According to HSE06, La6WO12 [R-3, No. 148] has a theoretical bandgap of 4.59 eV.
Experiment gives BN (F-43m) a band gap of 6.5 eV (cubic, 300 K). According to GW (G0W0@r²SCAN), BN [F-43m] has a theoretical bandgap of 6.60 eV.
According to HSE06, KGaO2 [I-42d, No. 122] has a theoretical bandgap of 4.89 eV.
At the r2SCAN level, ε-Cu15Si4 shows a theoretical bandgap of 0.00 eV.
At the HSE06 level, In2GeTeSe [P3m1, No. 156] shows a theoretical bandgap of 0.47 eV.
According to r²SCAN+rVV10, Cs10Ag5MnTa4Te20 [Fddd, No. 70] has a theoretical bandgap of 0.53 eV.
As measured, InBO3 (R-3c) has a band gap of 5.4 eV (powder). At the G0W0 with spin-orbit coupling level, InBO3 [R3] shows a theoretical bandgap of 4.80 eV.
According to DD-r²SCANH with spin-orbit coupling, BaSc2ZrS6 [C2/m] has a theoretical bandgap of 2.77 eV.
At the HSE06 level, CuGe7V8O32 [Cm] shows a theoretical bandgap of 2.73 eV.
According to DD-r²SCANH, CaAl2C2 [P-3m1, No. 164] has a theoretical bandgap of 1.80 eV.
According to HSE06, Cs3Ga7Ge6As4 [F-43m] has a theoretical bandgap of 0.16 eV.
According to optB86b-vdW, TlRu11O44(IO3) [P1] has a theoretical bandgap of 0.70 eV.